TeOF2 (P21) was studied in DFT-HSE06, where its computed smallest direct band-gap energy E_g,dir equals 5.69 eV, its computed SOC-corrected band gap equals 5.54 eV and its computed direct band gap with SOC equals 5.56 eV.
YFeO3 (R-3c) was studied in DFT-HSE06, where its computed energy band gap equals 3.72 eV. In the lab, YFeO3 (Pnma) shows a band gap of 2.58 eV.
CeNpO₆Tl₂ (No. 225) was studied in DFT-r2SCAN, where its energy separation to the next valence band of the same spin equals 0.00 eV.
FeGa₃ (No. 136) was studied in DFT-r2SCAN, where its formation enthalpy equals -0.10 eV atom⁻¹. Measurements on FeGa3 (P42/mnm) find a formation enthalpy of -99.2 kJ/mol (powder, 298 K, direct synthesis calorimetry).
Within DFT-r2SCAN, TaTi (No. 11) is found to have a B_0 of 146 GPa.
Hf6FeTe2 (P-62m) was studied in DFT-r2SCAN, where its electric field gradient V_zz at Fe equals 7.44 ×10²¹ V/m², its electric field gradient asymmetry η at the iron nucleus equals 0.00, its electric field gradient V_zz at Te equals -11.5 ×10²¹ V/m² and its electric field gradient asymmetry η at the tellurium nucleus equals 0.00.
Within DFT-HSE06, CuMnRbSSe₂ (No. 11) is found to have a computed energy band gap of 0.00 eV.
Within DFT-r2SCAN, Ga₃NbTi₅ (No. 193) is found to have an occupation n_4p per Ga atom of 2.6 and a barycentre of the filled part of the Ga 4p band referenced to the Fermi energy of -2.43 eV.